Computed values

Formula  Symmetry  System  Functional  Remark  Result  experiment
rhombohedral Bi1 Li2 Nb1 Se6  R-3  at p = 3 GPa  DFT-PBEsol  -  volume 20.8 Å³ per atom  -
cubic BSb  -  -  DFT (LDA)  -  shear modulus (Hill average) 91.61 GPa; Young's modulus (Hill average) 215.9 GPa; elastic constant C11 204.1 GPa; elastic constant C12 65.76 GPa; elastic constant C44 110.5 GPa  -
Nb3Cr2N5  C2/m  -  DFT (r2SCAN)  -  density of states within about 0.2 eV of the Fermi level 0.379 states/eV per atom; spin polarisation near the Fermi level 13.65 %; largest spin moment on one atom 2.407 μB  -
orthorhombic Cs3 F4 Rb1  Cmmm  +1.5% strain applied along the [100] axis  PET-MAD-S 1.6 (machine-learned potential)  -  volume 26.1 Å³ per atom  -
cubic Ca1 O6 Sr1 Ti2  Fm-3m  -  SevenNet-0 (machine-learned potential)  -  volume 12.0 Å³ per atom  -
rhombohedral Ga1 In1 O6 Sc2  R3  (0001)-plane biaxial strain: -2.25%  DFT-PBE  -  mean electron effective mass 0.53 electron masses  -
HAsS3  R-3  -  PBE+D3(BJ)  -  formation energy 0.16 eV per atom  -
B2 YRh  Pm-3m  -0.75% strain applied along the [001] axis  DFT (r2SCAN)  -  density of states within about 0.2 eV of the Fermi level 0.481 states/eV per atom  -
rhombohedral Bi1 Cl12 Cs4 Ta1  R-3m  -  WC  doubtful  mean electron effective mass 2.79 electron masses  -
FeNiB2  Amm2  -1.2% uniaxial strain along [010]  PET-OMat-S (machine-learned potential)  -  energy relative to the unstrained cell 0.817 meV/atom; uniaxial stress, positive in tension -2.805 GPa  -
orthorhombic Ge1 Hf2 O6  C222  (100)-plane biaxial strain: +1%  DFT-PBE  -  volume 22.3 Å³ per atom  -
trigonal S  P3$_1$21  -  DFT-PBE  doubtful: it relaxed to a cell whose proportions differ from the given one's by over 8%  calculated smallest direct gap 2.486 eV  -
hexagonal Fe1 Ni1  P-6m2  -  DFT-PBE  -  net magnetic moment 1.55 μB per atom  Fe0.5Ni0.5 (alloy, Fm-3m): saturation moment per atom = 1.69 μB (experimental value quoted from Swartzendruber et al.)
trigonal Ga1 In1 N2  P3m1  (10-10)-plane biaxial strain: +0.5%  DFT-PBEsol  -  volume 13.6 Å³ per atom  -
stannite-type Cu$_2$FeSnSe$_4$  -  (001)-plane biaxial strain: +1%  DFT-PBEsol  -  calculated band gap 0.00 eV  Cu2FeSnSe4 (I-42m): band gap = 1.16 eV (nanostructure, UV-vis absorption)
2H-WS$_2$  P6$_3$/mmc  -  LDA (VWN)  -  hole mass (harmonic mean over directions) 0.682 m_e  WS2 (single-layer 2H, P63/mmc): hole mass = 0.45 m_e (monolayer, doped, 85 K, ARPES)